Calculated properties

WRh2Cu [Fmmm] by vdW-DF3-opt1 → mean atomic volume 13.6 Å³/atom
NbPdSi [P63/mmc] by optB86b-vdW → mean atomic volume 15.2 Å³/atom
RhAl3S6 [R-3] by hybrid DFT (HSE06) → ΔHf -1.00 eV atom⁻¹
Ba5Nb4O15 [P-3m1] by DFT (r2SCAN) → mean atomic volume 14.4 Å³/atom [experimental value: volume 14.28 Å³/atom (298 K, diffraction)]
BaZrP2O8 [P-3m1] by r2SCAN+D3(BJ)-ATM → calculated band gap Eg 4.54 eV
SrBePH [P3m1] by DFT (r2SCAN) → ΔHf -0.87 eV atom⁻¹
MnAgZnIn [P4mm], -2.25% uniaxial strain along [110], other dimensions held by DFT (r2SCAN) → lowest optical-branch frequency at the BZ center (negative for an imaginary mode) 75.45 1/cm
MgCu2SiSeTe3 [Cm], +2.25% equibiaxial strain in (001), other strain components zero by PET-MAD-S 1.6 (machine-learned potential) → lowest optical-branch frequency at the BZ center (negative for an imaginary mode) 59.12 1/cm
MoSn2Se6 [C2/m] by DFT (r2SCAN) → magnetic moment per atom 0.22 μB per atom
Rh3Cd [P63/mmc] by hybrid DFT (HSE06) → bulk modulus K 200 GPa
Sb4O2S2TeSe [Cm] by r2SCAN+D3(BJ) → mean atomic volume 23.9 Å³/atom
Ta3Ga [Pm-3n] by HISS → calculated band gap Eg 0.00 eV
TiNbNi2Zn2 [P-3m1], -2% uniaxial strain along [1-100] by DFT-PBEsol → lowest optical-branch frequency at the BZ center (negative for an imaginary mode) 104.6 1/cm
Zn4OTe3 [P-43m], +3% equibiaxial strain in (001), other strain components zero by hybrid DFT (HSE06) → total energy per atom referenced to zero strain 16.48 meV/atom, mean biaxial stress (tension positive) 3.475 GPa
2H-Ag by hybrid DFT (HSE06) → mean atomic volume 17.8 Å³/atom [experimental value: volume 17.81 Å³/atom (diffraction)]
zinc-blende BeTe, uniaxial [001] strain of -0.5% by hybrid DFT (HSE06) → calculated minimum direct energy gap 4.465 eV [experimental value: unstrained BeTe (zinc blende, F-43m): smallest direct gap 4.1 eV (300 K, optical reflection)]
NaSr2AgCl6 [R3] by vdW-DF2 (remark: doubtful) → directional harmonic mean hole mass ⟨1/mh*⟩⁻¹ 4.868 mₑ
GaAl5N5P [P3m1], +1% (0001) biaxial strain by DFT (r2SCAN) → electronic density of states near the Fermi level (within about 0.4 eV) 0.061 states/eV per atom, total energy per atom referenced to zero strain 1.433 meV/atom, mean biaxial stress (tension positive) 2.615 GPa
Sc2AuIn [P4/mmm], under an applied pressure of 0.5 GPa by DFT (r2SCAN) (remark: doubtful) → mean Fermi speed 3.828 10⁵ m/s
Rb2TeO2F4 [I4/m], under uniaxial strain of -2.4% in the [001] direction, other dimensions fixed by DFT (r2SCAN) → mean nearest-neighbor separation 2.132 Å, minimum first-shell distance around O 1.805 Å, largest O–ligand distance in the first coordination shell 1.805 Å
Al2RuPd [Fm-3m] by PET-OMAD-S (machine-learned potential) → mean atomic volume 13.4 Å³/atom
BaHfN2 [P4/nmm] by DFT-PBEsol (remark: doubtful) → direction-averaged optical dielectric constant 7.564, mean long-wavelength refractive index 2.750
BaRh3Ge2 [P6/mmm] by SevenNet-0 (machine-learned potential) → mean atomic volume 18.8 Å³/atom
BaMgBiBr [R-3m] by DFT-PBEsol → elastic stiffness constant C13 22.03 GPa, elastic stiffness constant C33 38.29 GPa, elastic stiffness constant C44 21.03 GPa, Hill-averaged Poisson ratio 0.279, polycrystalline P-wave velocity 3.086 km/s, vt (polycrystal) 1.708 km/s